Computed values

With GGA-PBE, we obtain for an atomically thin sheet of ordered MoSe0.5Te1.5 (uniaxially strained by +1% along a shortest lattice vector) an a of 3.522 Å, a b lattice parameter of 6.020 Å, an average distance from each atom to its closest neighbor of 2.638 Å, a distance between the outermost atomic planes of 3.678 Å, a minimum first-shell distance around Te of 2.720 Å and a first-shell Te bond distance (max.) of 2.735 Å. Calculations on MgHgNF [P3m1] with GGA-PBEsol yield a lowest Γ-point phonon frequency excluding acoustic modes (imaginary reported as negative) of -50.23 1/cm. Calculations on rhombohedral CdGeMgO6Si [R3] (+3% equibiaxial strain in (0001), other strain components zero) with mBJ yield a conduction-band effective mass of 0.38 m0. With GGA-PBEsol, we obtain for ScPb2NbO6 [Amm2] (-2% biaxial strain in the (001) plane) (remark: doubtful) a minimum first-shell distance around Pb of 2.408 Å. With vdW-DF-C09, we obtain for Ruddlesden-Popper Ba2O4Sn (-1.2% (001) biaxial strain) a lowest Γ-point phonon frequency excluding acoustic modes (imaginary reported as negative) of 98.62 1/cm. Calculations on trigonal ordered Ga0.5Al0.5As [P3m1] with GGA-PBEsol yield a density ρ of 4.485 g/cc, an average distance from each atom to its closest neighbor of 2.454 Å, an a of 4.001 Å, a c-axis lattice parameter of 6.586 Å and an avg. NN distance at the As site (4 neighbors) of 2.457 Å. Calculations on tetragonal Ir2Pd [I4/mmm] with GGA-PBE yield a density of states within about 0.2 eV of the Fermi energy of 1.334 states/eV per atom. With r²SCAN, we obtain for rhombohedral GaInPSb [R3m] an atomic volume of 27.4 Å³/atom. With GGA-PBEsol, we obtain for ScCo2Si2 [I4/mmm] an atomic volume of 13.3 Å³/atom. Calculations on trigonal BeCd2S2Se [P3m1] with GW (G₀W₀@PBE) yield a calculated minimum vertical band gap of 2.398 eV. With GGA-PBEsol, we obtain for Cu2InGaO4 [P-3m1] (at 12 GPa) a conduction-band effective mass of 0.49 m0. With r²SCAN, we obtain for PbSnF2Cl2 [P4mm] an a of 4.062 Å, a c-axis lattice parameter of 7.279 Å, a density ρ of 6.012 g/cc and an average distance from each atom to its closest neighbor of 2.672 Å. With LAK, we obtain for tetragonal MoO2 a total magnetic moment per atom of 0.67 μB/atom. Measurements on ClCs (Pm-3m) find a volume of 34.84 Å³/atom (diffraction). Calculations on alpha-ClCs with LAK yield an atomic volume of 35.4 Å³/atom. With SevenNet-l3i5 (machine-learned potential), we obtain for LiAuO2 [C2/c] an E_form of -0.83 eV atom⁻¹. Experimentally, unstrained Pd2Si (P-62m) has a volume of 13.94 Å³/atom (diffraction). Calculations on cubic Pd2Si [Fm-3m] (+1.5% (001) biaxial strain) with GGA-PBE yield an atomic volume of 15.8 Å³/atom. With GGA-PBEsol, we obtain for orthorhombic Ba3O9SnTi2 [Cmmm] (+1.5% (010) biaxial strain) a first-shell Ba bond distance (max.) of 2.900 Å and a strain component in the direction normal to (010) of -0.869 %. Calculations on Sr2HfTiO6 [Amm2] (+3.6% shear strain between [001] and [100]) with PET-MAD-S 1.6 (machine-learned potential) yield a strain energy per atom of 4.353 meV atom⁻¹ and a τ of 2.942 GPa. When Fe (Fm-3m) is measured, the C12 is 122 GPa (fcc, 1428 K), the C44 is 77 GPa (fcc, 1428 K) and the ordered moment is 0.7 μB (γ (fcc), for Fe, approximate, metastable γ-Fe at low temperature). When Fe (Im-3m) is measured, the Poisson's ratio is 0.29 (polycrystal, 295 K), the longitudinal speed of sound is 5960 m/s (298 K, Armco iron) and the transverse speed of sound is 3.23 km/s (polycrystal, 293 K). With GGA-PBE, we obtain for fcc Fe [Fm-3m] (remark: not the ground state) an elastic stiffness coefficient c12 of 149.3 GPa, an elastic stiffness coefficient c44 of 182.4 GPa, a highest spin moment of any atom of 1.014 Bohr magnetons, a ν_VRH of 0.230, a polycrystalline P-wave velocity of 6.721 km/s and a transverse sound velocity vt of the polycrystalline aggregate of 3.981 km/s. Calculations on a sheet of GeSnS2Se2 with GGA-PBE yield a lowest Γ-point phonon frequency excluding acoustic modes (imaginary reported as negative) of 74.66 1/cm. Calculations on trigonal HfSSe [P-3m1] (+1.5% (0001) biaxial strain) with PBE+D3(BJ) yield a lowest Γ-point phonon frequency excluding acoustic modes (imaginary reported as negative) of 16.75 1/cm. With PET-OMat-S (machine-learned potential), we obtain for rhombohedral HfN7Ti4V2 [R3m] (-1.5% (0001) biaxial strain) an atomic volume of 9.5 Å³/atom. With PBE+U, we obtain for monoclinic Cr4La3O12Sm [Pm] an atomic volume of 12.2 Å³/atom. With RPBE, we obtain for orthorhombic CuPdSn2 [Pnnm] a density of states within about 0.2 eV of the Fermi energy of 0.385 states/eV per atom.